- FeCoGa in P-3m1, #164: r²SCAN density 8.54 g/cc, energy relative to competing phases 75 meV atom⁻¹, cohesive energy 4.21 eV/atom, electronic density of states at the Fermi level N(EF) 0.44 per eV per atom
- zircon-type scandium vanadate(101) surface: r²SCAN surface energy per unit area 0.83 J/m²
- Sr4N2IBr in R-3m, #166: diffusion Monte Carlo on cohesion (with LDA's fixed nodes, against r2SCAN) DMC correction to E_coh -0.04 eV/atom
- P2Br4 (diphosphorus tetrabromide) in P-1, #2: r2SCAN+D4 G-modulus 5 GPa, Young's modulus 12 GPa
- PrPd2Si(201) surface in Pnma, #62: r²SCAN surface energy per unit area 1.23 J/m²
- Ca2Ru2O7 in Fd-3m: PBEsol+DMFT at 600 K, paramagnetic largest single-axis instantaneous local moment from dynamical mean-field theory 2.46 Bohr magnetons, DMFT long-time local moment along one axis in the paramagnetic state, maximum over sites 2.06 Bohr magnetons, DMFT band gap in the paramagnetic phase 0.0 eV
- MnP-type FeP in Pnma: r²SCAN maximum local magnetic moment 1.17 Bohr magnetons, net magnetization 0.00 T, absolute DOS spin polarization at EF 0.00 %, energy change from FM to the most stable non-FM ordering -74 meV per magnetic atom [observed: ordered moment = 0.4 μB (orthorhombic MnP-type, for Fe, neutron powder diffraction)]
- Hf3TiN4 in Pm-3m, #221: r²SCAN ΔHf -1.88 eV/atom
- CaCuSF in P4/nmm, #129: r2SCAN+rVV10 ΔHf -2.32 eV/atom
- LiBSe2 in I-42d, #122: r²SCAN compression modulus 59 GPa
- fresnoite-type Cs2V3O8: a test of r2SCAN's magnetic order (no splitting calculated) (remark: not an altermagnet) average altermagnetic spin splitting (HSE06) 0.000 eV
- Sc3MgCd4 in I4/mmm: r²SCAN density 5.92 g/cc, energy relative to competing phases -1 meV atom⁻¹, cohesive energy 2.56 eV/atom, electronic density of states at the Fermi level N(EF) 0.43 per eV per atom